First-principles data

| Formula | Space group | System | Functional | Remark | Result | measured |
|---|---|---|---|---|---|---|
| Ti5Ni3 | P4/mmm, #123 | manganese substitutional on titanium (14-fold site), 1/20 substitution | r2SCAN+rVV10 | - | energy of substitution 0.95 eV | - |
| SnSi3CGe3 | Pmm2, #25 | neutral carbon-site vacancy, 32-atom supercell | r2SCAN meta-GGA | - | mean radial shift ⟨Δr⟩ of the defect's first neighbours (negative if inward) -0.095 Å; largest host-atom relaxation distance 0.639 Å | - |
| Zn5S2SeTe2(11-20) surface | R3m, #160 | 6.0 Å thick layer | DFT-LDA | doubtful: it includes the strain energy of another functional's geometry | surface energy γ 0.42 J/m² | - |
| Ta3Mo3S5NSe6 | - | sheet, far pair | HSE06 hybrid DFT | doubtful: it includes the strain energy of another functional's geometry | binding energy E_b of the defect pair (negative for attraction) -0.169 eV | - |
| TaCu2 | P6/mmm | (11-20) surface, 6.3 Å film | vdW-DF3-opt1 | - | density of states N(E) averaged over approximately E_F ± 0.2 eV 0.932 states/eV per atom | - |
| Ag7Cu3(110) surface | P4mm, #99 | 4.0 Å thick layer | DFT-LDA | - | density of states N(E) averaged over approximately E_F ± 0.2 eV 0.317 states/eV per atom | - |
| Ca2PbBr6(10-10) surface | P-31m, #162 | 12.6 Å thick layer | GGA-PBEsol | - | electron affinity χ 2.77 eV | - |
| Cu2SiSe3 | Imm2, #44 | - | r2SCAN meta-GGA | - | density of states N(E) averaged over approximately E_F ± 0.2 eV 0.074 states/eV per atom | - |
| AgGaSO | I212121 | - | optPBE-vdW | doubtful: it includes the strain energy of another functional's geometry | E_f -0.94 eV/atom | - |
| GeBiTe3 | P-31m, #162 | phosphorus substitutional on tellurium, 1/18 substitution | r2SCAN+D3(BJ)-ATM | - | energy of substitution 1.20 eV | - |
| CoCu2(11-20) surface | P-6m2, #187 | 6.2 Å thick layer | r2SCAN meta-GGA | - | calculated band gap 0.00 eV | - |
| AgCuZn2 | I-4m2 | (100) surface, 3.7 Å film | r2SCAN+SOC | - | workfunction 4.23 eV | - |
| Hf7Nb12Mo2W7C21 | P1, #1 | middle impurity pair | HSE06 hybrid DFT | - | density of states N(E) averaged over approximately E_F ± 0.4 eV 0.207 states/eV per atom | - |
| Hf4ZrSe8Te2 | P3m1, #156 | neutral selenium-site vacancy (site 5 of 8), 45-atom supercell | HSE06+D3(BJ) | - | density of states N(E) averaged over approximately E_F ± 0.4 eV 0.221 states/eV per atom | - |
| triclinic CuWO4 | - | rhodium substitutional on copper, 1/4 substitution | r2SCAN0 | not the ground state; doubtful | calculated width of the largest electronic gap close to E_F 1.837 eV; calculated HOMO-LUMO energy gap ΔE_HL 1.837 eV | undoped CuWO4 (triclinic, wolframite-related, P-1): band gap 2.3 eV (300 K, optical absorption) |
| Cd2HgZn5S8 | P1 | neutral Zn vacancy (site 1 of 5), 32-atom cell, from the pure elements | r2SCAN+SOC | - | E_form 4.46 eV | - |
| BaPt2Al2 | P4/nmm, #129 | - | r2SCAN+SOC | - | E_f -0.94 eV/atom | - |
| Ca8RhAg2 | C2/m, #12 | - | PET-OMat-S (machine-learned potential) | without LO-TO splitting | highest-frequency Γ mode without LO–TO splitting 188 cm⁻¹ | - |
| Na5BrI4(100) surface | I4/mmm, #139 | 9.0 Å thick layer | GGA-PBEsol | - | electron affinity χ 2.42 eV | - |
| LiLa2O3H | Immm | (010) surface, 9.3 Å film | HSE06 hybrid DFT | - | electron affinity χ 1.33 eV | - |
| CsRbLiDyBr6 | Pmmm, #47 | - | HSE06 hybrid DFT | - | magnetic moment 0.50 μB/atom | - |
| AgCN4H4 | P-1, #2 | cadmium substitutional on silver, 1/4 substitution | DFT-LDA | doubtful: the moment doesn't fit the electron count, so bands are partly filled on this k-mesh | total spin moment m_s of the cell 0.778 μ_B; highest spin moment of any atom 0.147 μ_B | - |
| Ti3CoRu2Si3 | Amm2, #38 | - | SG4 | - | atomic volume 13.5 Å³ per atom | - |
| Be2PN3 | Cmc2_1, #36 | - | HSE06 hybrid DFT | - | calculated width of the largest electronic gap close to E_F 6.340 eV; calculated HOMO-LUMO energy gap ΔE_HL 6.340 eV | - |
| Pb4Sn2S3Te3 | P3m1, #156 | gallium substitutional on tin (next to 3 S and 3 Te), 1/6 substitution | AM05 | doubtful: it includes the strain energy of another functional's geometry | energy of substitution 0.59 eV | - |
| In2Ga2AlAs5(100) surface | I-4m2, #119 | 6.2 Å thick layer | r2SCAN+SOC | doubtful: it includes the strain energy of another functional's geometry | surface energy γ 0.72 J/m² | - |
| Ir3Si2(11-20) surface | P-3m1, #164 | 6.0 Å thick layer | r2SCAN+SOC | - | density of states N(E) averaged over approximately E_F ± 0.2 eV 0.557 states/eV per atom | - |
| Ag3CuIn(100) surface | Pnma, #62 | 7.0 Å thick layer | DFT-LDA | - | workfunction 4.47 eV | - |
| Ru5Pt2(010) surface | Immm, #71 | 3.8 Å thick layer | r2SCAN meta-GGA | - | density of states N(E) averaged over approximately E_F ± 0.2 eV 1.545 states/eV per atom | - |
| Sc3Ru2IrAl3(10-10) surface | P-62m, #189 | 11.7 Å thick layer | r2SCAN+SOC | - | workfunction 3.47 eV | - |
| L12 MnPt3 | Pm-3m, #221 | palladium substitutional on platinum, 1/24 substitution | r2SCAN-L | doubtful: it includes the strain energy of another functional's geometry | energy of substitution 0.16 eV | - |
| WMo2Cr | P4mm | - | GGA-PBEsol | - | minimum optical phonon frequency ω_min at the Γ point (imaginary modes negative) 123.1 cm⁻¹ | - |